How well do first-principles methods describe La2Mn3Cu9P7 (P-6)?

Volume. Measurements give 14.97 Å³/atom (173 K, diffraction). Calculations give 14.79 Å³/atom with r²SCAN.